Computed values

compound, symmetry, case, observed, theory, remark, result
magnesium metasilicate ilmenite, -, "[0001] axis strained by +2%, remaining dimensions unchanged", "unstrained MgSiO3 (enstatite, Pbca): band gap = 8.8 eV (300 K, normal-incidence specular reflectance)", HSE06@PBE, -, computed band gap E_g 7.77 eV
BiVO4, Cmmm, -, "BiVO4 (pucherite, Pbcn): density = 6.57 g/cm³ (calculated from X-ray cell)", PBE, -, lattice parameter a 7.041 Å; b-axis lattice constant 7.132 Å; lattice constant c 3.139 Å; volumetric mass density 6.825 g cm⁻³; mean NN distance 1.961 Å
TiCo2Al, "P4/mmm, #123", -, -, MACE-MPA-0 (machine-learned potential), -, volume per atom 12.3 A^3/atom
indium monoselenide, "I4/mcm, #140", -, -, PBEsol, -, volume per atom 26.5 A^3/atom
K3Fe2Cl7, "I4/mmm, #139", -, -, PET-OMat-S (machine-learned potential), -, bulk modulus 22 GPa
InAu3O2, Pmma, -, -, PBEsol, -, lattice parameter a 7.878 Å; b-axis lattice constant 5.900 Å; lattice constant c 4.791 Å; volumetric mass density 11.00 g cm⁻³; mean NN distance 2.089 Å
ordered Hf0.5Zr0.5O2, "P-4m2, #115", -, -, PBE, -, elastic stiffness constant C11 350.6 GPa; elastic stiffness constant C12 220.6 GPa; elastic stiffness constant C13 55.05 GPa; elastic stiffness constant C33 264.1 GPa; elastic stiffness constant C44 -2.78 GPa
Cd2Hg2S3Se, P3m1, +1% biaxial strain in the (10-10) plane, -, LDA, doubtful: so small a gap may close between the k-points, computed band gap E_g 0.03 eV
Ta2WMoSe8, "P3m1, #156", -, -, vdW-DF-cx, -, computed band gap E_g 0.00 eV
copper dialuminide, "I4/mmm, #139", -, -, PBE+D3(BJ), -, lowest ω_opt(Γ) (< 0 if imaginary) 168.5 1/cm
MoZrTaSe6, -, sheet, -, WC, -, workfunction 5.14 eV
HfSn3S8, "P-4m2, #115", at 3 GPa, -, r2SCAN+D3(BJ), -, lattice parameter a 4.228 Å; lattice constant c 14.26 Å; volumetric mass density 5.152 g cm⁻³; mean NN distance 2.456 Å; shortest Hf–X distance (X in the first shell) 2.420 Å; longest center-to-vertex distance in the Hf coordination polyhedron 2.420 Å
Li4ScNbN4, "P2/m, #10", -, -, PBE, -, harmonic average of the effective mass of holes over crystal directions 0.482 m₀
TiW2MoS8, "P3m1, #156", -3% uniaxial deformation along [11-20], -, PBE+D3(BJ), -, volume per atom 17.2 A^3/atom
Ga3Al4As7, R3m, R3m order with 14% unlike pairs, -, WC, doubtful: it includes the strain energy of another functional's geometry, ΔE_f -0.39 eV per atom
PbTiO2S, "P4/mmm, #123", -, -, RPBE, -, volume per atom 16.2 A^3/atom
Li3Pb, "Fm-3m, #225", -, -, r2SCAN, -, density of states within about 0.2 eV of the Fermi energy 0.315 states/eV per atom; mean carrier speed at the Fermi energy 8.587 10⁵ m/s; polycrystalline shear modulus in the Voigt-Reuss-Hill approximation 18.19 GPa; VRH-averaged elastic modulus E 44.56 GPa; elastic stiffness constant C11 36.22 GPa; elastic stiffness constant C12 22.40 GPa
ordered Si3.5Ge0.5C3, "R3m, #160", at 6 GPa, -, r2SCAN+rVV10, -, density of states within about 0.4 eV of the Fermi energy 0.110 states/eV per atom
ordered Cd0.25Zn0.75S, "P3m1, #156", -1.2% uniaxial deformation along [1-100], -, PBE, -, effective mass of electrons 0.17 m₀
TiNbGeSi3, "C2, #5", -, -, r2SCAN, -, N(E_F) 0.244 states/eV per atom
IrWO5, "Amm2, #38", -, -, PBE, -, ΔE_f -1.38 eV per atom
Ga2NP, "P3m1, #156", -0.75% uniaxial deformation along [11-20], -, PBE, -, strain energy 0.389 meV per atom; uniaxial stress σ (positive in tension) -1.070 GPa
ScSbSe2Te, -, sheet, -, PET-MAD-S 1.6+D3(BJ) (machine-learned potential), -, mean in-plane stiffness (2D Young's modulus) 61.81 N/m
ordered Zr0.5Ti0.5O2, "Cmmm, #65", applied [100]–[010] shear of +4.5%, "unstrained Zr0.5Ti0.5O2 (alloy, Pbcn): band gap = 3.65 eV (diffuse reflectance at room temperature)", PBEsol, -, computed band gap E_g 2.14 eV